Crystal  Space group  System  Functional  Remark  Electron affinity [eV]  lab value
LiCaN  Pnma  (010) surface plane, 5.4 Å thick film  HSE06@PBE  -  2.53  -
TaPO5  -  (100) thin film, thickness ≈ 10 Å, indices referred to the ordered cell  rVV10  -  5.13  -
Al2B3P5  Cm  (010) surface plane, 6.8 Å thick film  LDA  -  4.92  -
zinc-blende boron phosphide  F-43m  (110) surface plane, 11.2 Å thick film  WC  -  5.17  -
InGaAlN3  P2_1  (100) surface plane, 9.8 Å thick film  r2SCAN+D4  -  3.83  -
GeP  -  sheet  HSEsol  -  3.79  -
tin dioxide  P3_221  (0001) surface plane, 12.5 Å thick film  r2SCAN+rVV10  -  5.37  SnO2 (rutile, P42/mnm): electron affinity = 4.5 eV (approximate, from conduction band minimum versus vacuum)
LiScTe4  P21/c  (001) surface, 3.5 Å film  PBE  -  4.56  -
gallium germanium telluride  -  neutral germanium-on-tellurium antisite (GeTe) in a sheet, supercell of 24 atoms  PBE  doubtful  4.53  -
2H-WSSe  -  two-dimensional structure, 1L  LDA  doubtful  3.55  -
zinc-blende indium antimonide  F-43m  (110) surface plane, 11.7 Å thick film  PBE  -  4.03  electron affinity = 4.59 eV (single crystal, (110) face, photoelectric threshold minus gap)
Ge2SeS  -  sheet  SCAN  -  3.26  -
BN  Fmm2  sheet, 1 layer  WC  -  1.42  BN (cubic, F-43m): electron affinity = -0.3 eV
bismuth oxysulfide  I4/mmm  (100) surface plane, 3.8 Å thick film  LDA  -  3.84  -
Sc2InN3  P-3m1  (10-10) surface plane, 5.6 Å thick film  PBEsol  -  3.47  -
CaCl2-type CaBr2  Pnnm  (001) surface, 10.8 Å film  optB86b-vdW  -  2.36  -
In2Ga3As4Sb  Cm  (010) surface, 8.4 Å film  PBEsol  -  3.96  -
zinc-blende indium phosphide  F-43m  (110) surface plane, 4.2 Å thick film  HSE06@PBE  -  3.35  electron affinity = 4.4 eV ((110) face, derived from the photoelectric threshold)
sodium iodide  Fm-3m  (110) surface plane, 9.1 Å thick film  PBEsol  -  2.41  NaI (Fm-3m): electron affinity = 1.5 eV
silica  -  (0001) thin film, slab thickness of about 7 Å  PBEsol+D3(BJ)  -  5.05  -
antimony selenide  -  two-dimensional structure  HSE06+D3(BJ)  -  4.72  -
MoS2  -  sheet  HSE06@PBE  -  3.88  -
Mg3Zn2O5  Immm  (001) surface plane, 7.5 Å thick film  PBEsol  -  3.16  -
NaCl-type barium selenide  -  (110) surface plane, 4.7 Å thick film  HSE06@PBE  -  1.62  BaSe (cubic, Fm-3m): electron affinity = 0.95 eV (298 K)